Mg2Ge in Pnma (+1.6% biaxial strain in the (001) plane) was studied in DFT (PBEsol), where its volume per atom equals 20.4 Å3/atom.
Within SevenNet-l3i5+D3(BJ) (machine-learned potential), SeO2Cl2 in Fdd2 (remark: doubtful: it relaxed to a cell whose proportions differ from the given one's by over 8%) is found to have a volume per atom of 22.4 Å3/atom.
Within Stillinger-Weber (force field), Hg2SSe in R3m (R3m order with 25% unlike pairs) is found to have a volume per atom of 26.6 Å3/atom.
Be5Fe in F-43m (spins alternating (111) planes) was studied in DFT (PBEsol), where its volume per atom equals 8.1 Å3/atom.
C7H8O2Se in P-1 was studied in HSE06+D3, where its volume per atom equals 10.2 Å3/atom.
PuSbTe in P4/nmm was studied in DFT-LDA, where its volume per atom equals 25.9 Å3/atom.
Within SevenNet-0 (machine-learned potential), Ba2InP2 in Cmc21 (+0.5% biaxial strain in the (001) plane) (remark: doubtful: it relaxed to a cell whose proportions differ from the given one's by over 8%) is found to have a volume per atom of 32.3 Å3/atom.
Within HSE06 hybrid DFT, AlB3As4 in R3m is found to have a volume per atom of 15.7 Å3/atom.
Within DFT (PBEsol), Ag2CdSnSe2Te2 in C2 is found to have a volume per atom of 30.0 Å3/atom.
Within r2SCAN meta-GGA, TiFe2AlO6 in P4/mmm is found to have a volume per atom of 10.2 Å3/atom.
YHf2Al4 in I4/mmm (-1.6% biaxial strain in the (001) plane) was studied in r2SCAN meta-GGA, where its volume per atom equals 19.7 Å3/atom.
Within DFT (PBEsol), Cu2HgGeSe2Te2 in C2 is found to have a volume per atom of 25.3 Å3/atom.
Within DFT (PBEsol), Mo3NbCN3 in Amm2 is found to have a volume per atom of 10.1 Å3/atom.
BaRhO6I in P312 was studied in r2SCAN meta-GGA (remark: doubtful: two programs disagree under PBEsol), where its volume per atom equals 15.3 Å3/atom.
C10H16N4O4 in P21/c (at 3 GPa) was studied in r²SCAN+D3(BJ), where its volume per atom equals 8.1 Å3/atom. Experimentally, C10H16N4O4 (P21/c) at ambient pressure has a volume of 9.65 Å³/atom (diffraction).
C9H6AuClN3PS3 in P-1 (at 6 GPa) was studied in rVV10 (remark: doubtful: the cell isn't fully relaxed), where its volume per atom equals 11.2 Å3/atom. As measured, C9H6AuClN3PS3 (P-1) at ambient pressure has a volume of 14.09 Å³/atom (100 K, diffraction).
Hf8Pt in I4/mmm was studied in r2SCAN meta-GGA, where its volume per atom equals 20.8 Å3/atom.
B2PN in Amm2 was studied in GFN1-xTB (tight binding), where its volume per atom equals 11.8 Å3/atom.
Cu7Al in I4/mmm was studied in DFT (PBEsol), where its volume per atom equals 11.8 Å3/atom.
Within DFT (PBEsol), Nb3WPt8 in Immm is found to have a volume per atom of 15.8 Å3/atom.
Within r2SCAN meta-GGA, ordered Ca4Mg2.5Zn0.5 in Cmmm (at 4 GPa) is found to have a volume per atom of 28.4 Å3/atom.
Zr6SiAs2 in P-62m was studied in r2SCAN meta-GGA, where its volume per atom equals 19.8 Å3/atom.
Within r²SCAN+D3(BJ), C34H44 in P-1 (at 3 GPa) is found to have a volume per atom of 6.9 Å3/atom. When C34H44 (P-1) at ambient pressure is measured, the volume is 8.63 Å³/atom (223 K, diffraction).
Within BEEF-vdW, AgNaIn2Te4 in Pmm2 is found to have a volume per atom of 38.0 Å3/atom.